Simulation summary

hcp cadmium, at 2 GPa
functional: MS2
volume per atom: 21 Å³/atom
experimental value: Cd (P63/mmc) at ambient pressure: volume = 21.59 Å³/atom (diffraction)

Hf2TiSi3 (hafnium titanium silicide) (space group P-3m1, #164)
functional: vdW-DF-cx
volume per atom: 18 Å³/atom

fluorite cadmium fluoride
functional: MS2
volume per atom: 13 Å³/atom
experimental value: volume = 13.03 Å³/atom (diffraction)

CuAu-type NbIr
functional: MACE-MPA-0 (machine-learned potential)
volume per atom: 16 Å³/atom
experimental value: volume = 15.67 Å³/atom (diffraction)

YLi2B2C (space group I4/mmm, #139)
functional: DFT-PBEsol
volume per atom: 13 Å³/atom

zinc-blende GaP (space group F-43m)
functional: r2SCAN+D4
volume per atom: 20 Å³/atom
experimental value: volume = 20.24 Å³/atom (diffraction)

cubic Laves phase ZrV2
functional: DFT-PBE
volume per atom: 17 Å³/atom
experimental value: volume = 17.01 Å³/atom (diffraction)

zinc selenide, at 1 GPa
functional: Stillinger-Weber (force field)
volume per atom: 22 Å³/atom
experimental value: ZnSe (F-43m) at ambient pressure: volume = 22.55 Å³/atom (diffraction)